Calculated properties

1. ZrVB4 (Pbam): r2SCAN meta-GGA (remark: the magnetic order is undecided) highest magnetic moment on any atom 0.24 Bohr magnetons, saturation magnetization 0.00 T, magnitude of the spin polarisation P at the Fermi energy 0.00 %, magnetic energy difference ΔE = E_other − EFM (lowest-energy other order) -1 meV per magnetic atom
2. manganese vanadium tungsten selenide (MnVW4Se12) (P-6): r2SCAN+rVV10 highest magnetic moment on any atom 2.51 Bohr magnetons, saturation magnetization 0.00 T
3. plumbous oxide (PbO) (Cmcm): r2SCAN+rVV10 average volume per atom 22.7 Å3/atom; vs experimental value: PbO (P4/nmm): volume 19.68 Å³/atom (77 K, diffraction)
4. strontium neodymium gallium oxide (SrNd2Ga2O7) (Cmcm), (100) surface: r2SCAN meta-GGA specific surface energy 1.10 J m-2
5. cesium lanthanum copper selenide (CsLa2CuSe4) (Cmcm): r2SCAN+rVV10 density 5.48 g/cc, signed distance to the hull of all other phases (positive above) -13 meV atom⁻¹, cohesive energy (E_coh) 4.86 eV/atom
6. zirconium lead carbide (Zr12Pb5C8) (P63/mmc), (0001) surface: r2SCAN meta-GGA (remark: on (0001), next to Pb) r2SCAN activation energy for H2O dissociation from the gas phase 1.44 eV, dissociation barrier of adsorbed H2O (r2SCAN) 1.54 eV, r2SCAN saddle-point energy for H2O dissociation 1.44 eV, r2SCAN dissociative adsorption energy of H2O (adjacent fragments) 1.05 eV
7. mercury beryllium telluride (HgBe3Te4) (I-42m): r2SCAN meta-GGA ε∞ (r2SCAN) 8.15
8. Cu4Al5Si4O18 (Pm): r2SCAN+U+rVV10 density 3.96 g/cc, signed distance to the hull of all other phases (positive above) 53 meV atom⁻¹
9. magnesium aluminum tin nitride (MgAl2SnN4) (Pmn21), (110) surface: r2SCAN meta-GGA specific surface energy 1.90 J m-2
10. calcium manganese gallium carbide (CaMn2Ga2C) (P4/mmm): r2SCAN meta-GGA highest magnetic moment on any atom 2.72 Bohr magnetons, saturation magnetization 0.00 T, magnitude of the spin polarisation P at the Fermi energy 0.00 %, magnetic energy difference ΔE = E_other − EFM (lowest-energy other order) -18 meV per magnetic atom
11. 3R-copper scandium oxide, Mg substituting for Sc (MgSc): the study of a defect (r2SCAN, against HSE06's band edges) defect formation energy for a midgap Fermi level, minimized over the allowed atomic chemical potentials -0.64 eV
12. tantalum beryllium boride (Ta3Be2B4) (C2/m): r2SCAN meta-GGA average volume per atom 9.6 Å3/atom